DFT results

- tetragonal CuZn$_2$GaTe$_4$ (I-42m, #121), As incorporated on the Te sublattice, 1 in 20: SG4 calculated widest gap near the Fermi level 0.679 eV, calculated gap between filled and empty levels 0.000 eV
- orthorhombic Ga$_2$Al$_3$As$_4$Sb (Imm2, #44), neutral H interstitial, 30-atom cell: r2SCAN+D4 calculated widest gap near the Fermi level 1.081 eV, calculated gap between filled and empty levels 0.000 eV
- tetragonal InBN$_2$ (I-42d, #122), P incorporated on the N sublattice, 1 in 16: M08-SO calculated widest gap near the Fermi level 4.926 eV, calculated gap between filled and empty levels 4.926 eV
- double perovskite Sr$_2$CaMoO$_6$, Ta incorporated on the Mo sublattice, 1 in 4: vdW-DF2 calculated widest gap near the Fermi level 2.348 eV, calculated gap between filled and empty levels 0.000 eV [experiment: undoped Sr2CaMoO6 (P21/c): optical gap = 2.7 eV (at room temperature, from the onset of optical absorption)]
- trigonal Sn$_2$PtS$_2$Se$_4$ (P3m1, #156), neutral Se-site vacancy (site 4 of 4), 36-atom cell: SCAN+rVV10 calculated widest gap near the Fermi level 0.206 eV, calculated gap between filled and empty levels 0.206 eV
- CdZn2Se3 (I-4m2): hybrid DFT (HSE06) calculated widest gap near the Fermi level 1.918 eV, calculated gap between filled and empty levels 1.918 eV
- hexagonal ZrSe$_2$ (P6$_3$/mmc, #194), P incorporated on the Se sublattice (site 2 of 2), 1 in 24: HSE06+D3(BJ) calculated widest gap near the Fermi level 0.733 eV, calculated gap between filled and empty levels 0.000 eV [experiment: undoped ZrSe2 (P-3m1): band gap = 1.2 eV]
- orthorhombic CaTiN$_2$ (Pmmn, #59): hybrid DFT (HSE06) calculated widest gap near the Fermi level 1.850 eV, calculated gap between filled and empty levels 1.850 eV
- HCuTlSeO5 (P21/m), Pb substituting for Tl, 1 in 4: DFT (LDA) (remark: not the ground state) calculated widest gap near the Fermi level 0.858 eV, calculated gap between filled and empty levels 0.000 eV
- delafossite YCuO$_2$ (R-3m, #166), Si incorporated on the O sublattice, 1 in 14: DD-r2SCANH calculated widest gap near the Fermi level 2.462 eV, calculated gap between filled and empty levels 2.462 eV, net spin moment of the cell 2 μB, largest spin moment on one atom 0.395 μB [experiment: undoped YCuO2 (phase not stated): optical gap = 3.5 eV]
- rhombohedral ordered Ga$_{0.625}$Al$_{0.375}$N (R3m, #160), Eu incorporated on the Al sublattice (site 2 of 3), 11.1% Eu: PBE0 (remark: doubtful) calculated widest gap near the Fermi level 3.289 eV, calculated gap between filled and empty levels 3.289 eV
- AcCN2F (P21/m): SCAN+rVV10 calculated widest gap near the Fermi level 3.937 eV, calculated gap between filled and empty levels 3.937 eV
- defect antifluorite Li$_6$CoO$_4$, Cd incorporated on the Li sublattice (site 2 of 2), 1 in 24: PBEsol+U calculated widest gap near the Fermi level 1.541 eV, calculated gap between filled and empty levels 0.154 eV
- rock-salt BaO: HSE12 calculated widest gap near the Fermi level 3.685 eV, calculated gap between filled and empty levels 3.685 eV [experiment: band gap = 3.9 eV]
- double perovskite LiLa$_2$ReO$_6$, neutral Li on the La site, 40-atom cell: HSEsol calculated widest gap near the Fermi level 1.660 eV, calculated gap between filled and empty levels 1.047 eV, net spin moment of the cell 6 μB, largest spin moment on one atom 1.037 μB
- monoclinic HfGe$_2$Si$_3$N$_8$ (C2/m, #12), Sn incorporated on the Si sublattice (6-fold site), 1 in 6: hybrid DFT (HSE06) calculated widest gap near the Fermi level 2.414 eV, calculated gap between filled and empty levels 2.414 eV
- Ba4IrO6 (R-3c), Cs substituting for Ba (8-fold site), 1 in 16: hybrid DFT (HSE06) calculated widest gap near the Fermi level 1.186 eV, calculated gap between filled and empty levels 0.086 eV, net spin moment of the cell 5 μB, largest spin moment on one atom 0.794 μB
- trigonal NaAcFeH$_6$ (P3m1, #156), neutral H-site vacancy (site 1 of 2), 27-atom cell: PBE0-1/3 calculated widest gap near the Fermi level 2.661 eV, calculated gap between filled and empty levels 2.661 eV, net spin moment of the cell 1 μB, largest spin moment on one atom 0.347 μB
- NaAgTl2F6 (R3), Cl substituting for F (2-fold site), 1 in 18: DD-PBE0 calculated widest gap near the Fermi level 5.344 eV, calculated gap between filled and empty levels 5.344 eV
- orthorhombic YAgSeTe (Cmm2, #35): DD-RSH-CAM+SOC calculated widest gap near the Fermi level 1.525 eV, calculated gap between filled and empty levels 1.525 eV
- Ba₂CdWO₆ (I4/m), substitutional Sr on the Ba site, 1/6 substitution: DD-RSH-CAM calculated widest gap near the Fermi level 5.772 eV, calculated gap between filled and empty levels 5.772 eV
- trigonal Mg$_2$HgZnS$_4$ (P3m1, #156): hybrid DFT (HSE06) calculated widest gap near the Fermi level 2.148 eV, calculated gap between filled and empty levels 2.148 eV
- SrLaAgSeTe2 (Cmcm): hybrid DFT (HSE06) calculated widest gap near the Fermi level 1.648 eV, calculated gap between filled and empty levels 1.648 eV
- Ga3Al5P7As (R3m), B substituting for Ga (site 1 of 3), 1 in 9: hybrid DFT (HSE06) calculated widest gap near the Fermi level 2.043 eV, calculated gap between filled and empty levels 2.043 eV
- trigonal Pb$_2$CdSe$_2$Te (P-3m1, #164), neutral Pb-site vacancy, 24-atom cell: hybrid DFT (HSE06) calculated widest gap near the Fermi level 1.109 eV, calculated gap between filled and empty levels 0.125 eV
- orthorhombic Ga$_2$TaSbO$_8$ (Cmmm, #65), neutral O-site vacancy (next to 1 Ga, 1 Sb and 1 Ta), 24-atom cell: hybrid DFT (HSE06) calculated widest gap near the Fermi level 2.740 eV, calculated gap between filled and empty levels 2.740 eV
- rhombohedral MgZrO$_3$ (R-3, #148), Ga incorporated on the Mg sublattice, 1 in 8: r2SCAN+D3(BJ)-ATM calculated widest gap near the Fermi level 4.758 eV, calculated gap between filled and empty levels 0.000 eV
- ZrV2O7 (Pa-3), Ir substituting for V, 1 in 8: DD-PBE0 (remark: doubtful) calculated widest gap near the Fermi level 2.913 eV [experiment: undoped ZrV2O7 (Pa-3): optical gap = 2.05 eV (ceramic, 298 K, UV-vis absorption)]
- triclinic CdHg$_5$Te$_6$ (P1, #1), Zn incorporated on the Hg sublattice (site 3 of 5), 1 in 10: hybrid DFT (HSE06) calculated widest gap near the Fermi level 0.259 eV, calculated gap between filled and empty levels 0.259 eV
- InSbSe$_3$, 2D slab: hybrid DFT (HSE06) calculated widest gap near the Fermi level 0.787 eV, calculated gap between filled and empty levels 0.787 eV
- monoclinic Cd$_3$Hg$_2$ZnSe$_6$ (Pm, #6), In incorporated on the Hg sublattice (site 2 of 2), 1 in 4: DFT (r2SCAN) calculated widest gap near the Fermi level 0.396 eV, calculated gap between filled and empty levels 0.000 eV
- BaSr3Ti4O12 (P4/mmm): r2SCAN+rVV10 calculated widest gap near the Fermi level 2.234 eV, calculated gap between filled and empty levels 2.234 eV [experiment: Ba0.25Sr0.75TiO3 (alloy, Pm-3m): band gap = 3.4 eV (film, UV-vis spectrophotometry)]